Simulation summary

We ran r2SCAN on AgAuF5 in P2/c, no. 13 and found that its volume is 16 Å³ per atom.
When LaOs4B4 in P42/n is calculated with PBE, the volume is 13 Å³ per atom.
We ran HSE06 on RbLuHfO4 in P2/c and found that its volume is 18 Å³ per atom.
When MnSeO4 in I-4, no. 82 is calculated with r2SCAN+U, the volume is 19 Å³ per atom. Experiment gives MnSeO4 (Pnma) a volume of 13.39 Å³/atom (diffraction).
We ran PBE on CaGe2O5 in P-1, no. 2 and found that its volume is 12 Å³ per atom. As measured, it has a volume of 11.35 Å³/atom (diffraction).
When KNbSe2 in P6_3/mmc, no. 194 is calculated with HSEsol, the volume is 22 Å³ per atom. Experiment gives it a volume of 22.34 Å³/atom (diffraction).
We ran r2SCAN+rVV10 on Cr2RhVS6 in R-3 and found that its volume is 17 Å³ per atom.
We ran HSE06 on NaAg2PO4 in I-42m and found that its volume is 14 Å³ per atom.